{"formula": "Rh5PtNi4", "sg": "P3m1", "case": "-2.4% uniaxial strain along [0001]", "xc": "DFT (PBEsol)", "density of electronic states g(E) within roughly 0.2 eV on either side of the Fermi level [states/eV per atom]": 1.859, "spin polarization P close to the Fermi level [%]": -13.76, "largest local magnetic moment (spin contribution) [Bohr magnetons]": 0.763, "strain energy per atom [meV atom⁻¹]": 6.833, "uniaxial stress (+ tensile, − compressive) [GPa]": -7.177}
{"formula": "Pb6IrO", "sg": "P-31m", "xc": "DFT (PBEsol)", "density of electronic states g(E) within roughly 0.2 eV on either side of the Fermi level [states/eV per atom]": 0.637, "shear modulus (VRH average) [GPa]": 7.36, "Young's modulus (Voigt–Reuss–Hill average) [GPa]": 20.98, "second-order elastic constant C11 [GPa]": 69.81, "second-order elastic constant C12 [GPa]": 47.31, "second-order elastic constant C13 [GPa]": 32.92}
{"formula": "C6H9TlF3NO", "sg": "P21/c", "xc": "vdW-DF-C09", "formation energy from the elements [eV per atom]": -0.54}
{"formula": "BaFeLaMg2", "sg": "P4/mmm", "case": "(001) in-plane biaxial strain of +2%", "xc": "MACE-MPA-0 (machine-learned potential)", "strain energy per atom [meV atom⁻¹]": 4.530, "mean in-plane stress σ_∥ (positive = tensile) [GPa]": 1.208}
{"formula": "BaKSb", "sg": "P-62m", "xc": "AM05", "harmonic mean of the directional hole effective masses [m₀]": 0.247, "shear modulus (VRH average) [GPa]": 13.45, "Young's modulus (Voigt–Reuss–Hill average) [GPa]": 33.96, "second-order elastic constant C11 [GPa]": 39.87, "second-order elastic constant C12 [GPa]": 15.98}
{"formula": "CuGe2LuNi", "sg": "I-4m2", "xc": "MACE-MPA-0 (machine-learned potential)", "wavenumber of the lowest-lying optical phonon at the Brillouin zone centre (negative if imaginary) [cm-1]": 68.10}
{"formula": "SrCa2As2", "sg": "P-3m1", "xc": "EV93", "electron effective mass m* [m₀]": 0.73}
{"formula": "GaMnNiRh", "sg": "Pmmm", "xc": "DFT (LDA)", "V/N [Å^3/atom]": 12.3}
{"formula": "FRb3S", "sg": "Pm-3m", "xc": "MS2", "photon energy at which the absorption coefficient reaches 10 μm⁻¹ [eV]": 3.792, "reflectance at 589 nm [%]": 9.765, "refractive index n (λ = 589 nm)": 1.909, "extinction coefficient at 589 nm": 0.000, "refractive index n (λ = 193 nm)": 1.131, "extinction coefficient at 193 nm": 0.684}
{"formula": "CrNi3S4", "sg": "P-43m", "xc": "DFT (r2SCAN)", "bulk modulus K [GPa]": 65}
{"formula": "MoS8SrW5", "sg": "P1", "case": "at p = 15 GPa", "xc": "PET-MAD-S 1.6 (machine-learned potential)", "V/N [Å^3/atom]": 16.5}
{"formula": "ordered Ta0.5Nb0.5As", "sg": "Imm2", "case": "(001) in-plane biaxial strain of +1.2%", "xc": "vdW-DF2", "V/N [Å^3/atom]": 19.4}
{"formula": "HfLa2Pt4Ti2Zr", "sg": "C222", "xc": "HSEsol+SOC", "calculated band gap [eV]": 0.00}
{"formula": "double perovskite strontium aluminum tantalate", "xc": "DFT (r2SCAN)", "remark": "doubtful: two programs disagree under PBEsol", "extinction coefficient at 193 nm": 0.835}
{"formula": "Ag3Nb5", "sg": "C2/m", "xc": "DFT (LDA)", "density of electronic states g(E) within roughly 0.2 eV on either side of the Fermi level [states/eV per atom]": 0.871}
{"formula": "Cd2HfTiO6", "sg": "R3", "case": "+1.5% uniaxial strain along [0001]", "xc": "N12", "remark": "doubtful", "harmonic mean of the directional hole effective masses [m₀]": 1.802}
{"formula": "NbV6W", "sg": "P4/mmm", "xc": "SevenNet-l3i5 (machine-learned potential)", "formation energy from the elements [eV per atom]": -0.01}
{"formula": "MnFe2", "sg": "Fmmm", "xc": "DFT (r2SCAN)", "density of electronic states g(E) within roughly 0.2 eV on either side of the Fermi level [states/eV per atom]": 0.785, "mean magnitude of the group velocity on the Fermi surface [10⁵ m/s]": 3.613, "spin polarization P close to the Fermi level [%]": 48.62, "largest local magnetic moment (spin contribution) [Bohr magnetons]": 2.410}
{"formula": "HgMg2Te4Zn", "sg": "Pmm2", "xc": "MS1", "formation energy from the elements [eV per atom]": -0.64}
{"formula": "ordered LaGe0.25Si0.75", "sg": "Pmm2", "case": "(001) in-plane biaxial strain of -0.75%", "xc": "hybrid DFT (HSE06)", "density of electronic states g(E) within roughly 0.2 eV on either side of the Fermi level [states/eV per atom]": 0.679, "strain energy per atom [meV atom⁻¹]": 1.496, "mean in-plane stress σ_∥ (positive = tensile) [GPa]": -1.221}
{"formula": "AgAl6Co5", "sg": "Cmmm", "xc": "BEEF-vdW", "density of electronic states g(E) within roughly 0.4 eV on either side of the Fermi level [states/eV per atom]": 0.467, "spin polarization P close to the Fermi level [%]": 18.84, "largest local magnetic moment (spin contribution) [Bohr magnetons]": 0.616}
{"formula": "TiS", "sg": "P-6m2", "case": "at 16 GPa", "xc": "DFT (r2SCAN)", "V/N [Å^3/atom]": 13.6, "observed": "TiS (R-3m) at ambient pressure: volume = 14.86 Å³/atom (diffraction)"}
{"formula": "AlIrLa", "sg": "P-62m", "xc": "DFT (PBEsol)", "mass density [g/cm^3]": 9.757, "mean nearest-neighbour distance [Å]": 2.789, "lattice parameter a [Å]": 7.026, "cell length c [Å]": 4.277, "average distance from the La site to its 15 nearest neighbors [Å]": 3.293}
{"formula": "Cu4GeHg2S8Si", "sg": "Amm2", "xc": "LAK", "harmonic mean of the directional hole effective masses [m₀]": 0.457}
{"formula": "LaIrGa2", "sg": "Cmcm", "xc": "DFT (PBEsol)", "density of electronic states g(E) within roughly 0.2 eV on either side of the Fermi level [states/eV per atom]": 0.657, "shear modulus (VRH average) [GPa]": 25.43, "Young's modulus (Voigt–Reuss–Hill average) [GPa]": 70.55, "Poisson's ratio ν_H in the Hill approximation": 0.387, "speed of sound (longitudinal, polycrystalline) [km/s]": 3.792, "S-wave velocity of the polycrystalline material [km/s]": 1.629}
{"formula": "PbPdPt2O6", "sg": "Cmmm", "xc": "DFT (r2SCAN)", "shear modulus (VRH average) [GPa]": 57.19, "Young's modulus (Voigt–Reuss–Hill average) [GPa]": 156.3, "Poisson's ratio ν_H in the Hill approximation": 0.366, "speed of sound (longitudinal, polycrystalline) [km/s]": 5.058, "S-wave velocity of the polycrystalline material [km/s]": 2.324, "θ_D^el [K]": 335.6}
{"formula": "MnCu3", "sg": "Pm-3m", "xc": "SCAN+rVV10", "remark": "not the ground state", "density of electronic states g(E) within roughly 0.2 eV on either side of the Fermi level [states/eV per atom]": 0.449, "mean magnitude of the group velocity on the Fermi surface [10⁵ m/s]": 6.164, "spin polarization P close to the Fermi level [%]": -31.35, "largest local magnetic moment (spin contribution) [Bohr magnetons]": 4.007}
{"formula": "Ba3Ce4O9", "sg": "R3", "xc": "DFT (r2SCAN)", "density of electronic states g(E) within roughly 0.4 eV on either side of the Fermi level [states/eV per atom]": 0.417, "spin polarization P close to the Fermi level [%]": 96.23, "largest local magnetic moment (spin contribution) [Bohr magnetons]": 0.939}
{"formula": "Al5NbRh4", "sg": "P4/mmm", "xc": "DFT (LDA)", "formation energy from the elements [eV per atom]": -0.95}
{"formula": "Ti3Ir2Cu", "sg": "P-3m1", "xc": "DFT (PBEsol)", "calculated band gap [eV]": 0.00}
{"formula": "NbVInC", "sg": "P-3m1", "xc": "SevenNet-l3i5 (machine-learned potential)", "bulk modulus K [GPa]": 169}
{"formula": "PdNiSn2", "sg": "P4mm", "case": "+1.5% biaxial strain in the (001) plane", "xc": "PET-OMat-S (machine-learned potential)", "strain energy per atom [meV atom⁻¹]": 3.579, "mean in-plane stress σ_∥ (positive = tensile) [GPa]": 2.065}